DFT results

We ran PBE on IrPtCuAl3 in P4mm and found that its V/N is 14 Å3/atom.
We ran PBE on tetragonal SnHfTe4 in I-4 (under biaxial strain of +2.4% in the (001) plane, other dimensions fixed) and found that its CBM effective mass is 0.59 m0.
We ran PET-MAD-S 1.6 (machine-learned potential) on YAl2 in Fd-3m and found that its V/N is 20 Å3/atom.
We ran PBEsol on tetragonal dicobalt arsenide in P4/nmm and found that its calculated band gap E_g is 0.0 eV.
When monoclinic Cd5Ge3O8 in Cm is calculated with rVV10, the V/N is 17 Å3/atom.
When orthorhombic Cd3AsBi in Cmme is calculated with PET-MAD-S 1.6 (machine-learned potential) (remark: without LO-TO splitting), the ω_max(Γ) is 184 1/cm.
When rhombohedral BiLaO3 in R3c (+2% strain applied along the [0001] axis) is calculated with LDA, the calculated min. direct gap is 3.192 eV.
When monoclinic MoSnO5 in P21/m is calculated with LDA (remark: doubtful), the reciprocal of the direction-averaged inverse hole effective mass is 3.155 m0.
Measurements on NiF2 (P42/mnm) find a volume of 11.11 Å³/atom (diffraction). We ran CHGNet 0.3.0 (machine-learned potential) on rutile nickel fluoride in P42/mnm (remark: not the ground state) and found that its V/N is 12 Å3/atom.
We ran PBE on tetragonal Al2CaSrO6 in P4/mmm and found that its mass per unit volume is 4.211 g/cm3, its nearest-neighbor distance averaged over all atoms is 2.054 angstrom, its unit-cell edge length a is 5.373 angstrom, its c lattice constant is 3.792 angstrom and its ⟨d⟩ from the Al site to its 6 NNs is 1.899 angstrom.
We ran MACE-MPA-0 (machine-learned potential) on tetragonal ZrHfSi2O8 in I-4m2 (under biaxial strain of +3% in the (001) plane, other dimensions fixed) and found that its elastic strain energy is 23.55 meV atom⁻¹ and its average in-plane normal stress (+ tensile, − compressive) is 10.17 GPa.
We ran PBEsol on tetragonal lead iron tantalate in P4/mmm (remark: not the ground state) and found that its magnetic moment per atom is 0.4 μB/atom.
When Ta4WZr2C7 in Cm is calculated with PBE, the E_f is -0.6 eV per atom.
When orthorhombic TaTi in Pmmn is calculated with PBE, the V/N is 18 Å3/atom.
When hexagonal AlGaIn2O6 in P-6m2 is calculated with GW (G₀W₀@PBE), the calculated band gap E_g is 3.4 eV.
We ran PBE on rhombohedral iron(III) fluoride in R-3c (under biaxial strain of +3% in the (0001) plane, other dimensions fixed) and found that its nearest-neighbor distance averaged over all atoms is 1.964 angstrom, its minimum first-shell coordination distance d_min of Fe is 1.964 angstrom and its distance from Fe to its farthest first-shell neighbor is 1.964 angstrom.
When a sheet of WSeTe (+4.8% in-plane biaxial strain) is calculated with PBEsol, the elastic strain energy is 55.87 meV atom⁻¹ and the mean normal membrane stress (tension positive) is 5.191 N/m.
Measurements on unstrained Li2MnO2 (P-3m1) find a volume of 9.38 Å³/atom (diffraction). When Li2MnO2 in P-3m1 (+1.5% uniaxial strain along [0001]) is calculated with SevenNet-l3i5 (machine-learned potential), the V/N is 10 Å3/atom.
We ran rev-vdW-DF2 on orthorhombic lanthanum dititanate in Cmc21 (-1.5% (001) biaxial strain) and found that its CBM effective mass is 1.73 m0.
When trigonal CrRuN2 in P3m1 is calculated with PBE, the density of states within about 0.2 eV of the Fermi energy is 0.442 states/eV per atom, the spin polarisation in the vicinity of the Fermi level is -15.30 % and the largest on-site spin moment is 1.897 μB.
We ran MACE-MPA-0 (machine-learned potential) on monoclinic PtPdCo2 in P21/m and found that its VRH shear modulus G is 83.85 GPa, its E_Hill is 221.8 GPa, its polycrystalline Poisson's ratio ν (Hill average) is 0.323, its polycrystalline longitudinal elastic wave velocity v_l is 4.988 km/s, its polycrystalline transverse sound velocity is 2.553 km/s and its elastic-constant Debye temperature T_D is 357.3 K.
When WTiSi2 in Pmc21 (-2% uniaxial strain along [001]) is calculated with rSCAN, the density of states within about 0.2 eV of the Fermi energy is 0.633 states/eV per atom.
When monoclinic Al6Cu2Rh in P2/m is calculated with PBEsol, the density of states within about 0.2 eV of the Fermi energy is 0.318 states/eV per atom.
We ran rev-vdW-DF2 on monoclinic MoSeTe in C2/m and found that its mass per unit volume is 7.323 g/cm3 and its nearest-neighbor distance averaged over all atoms is 2.611 angstrom.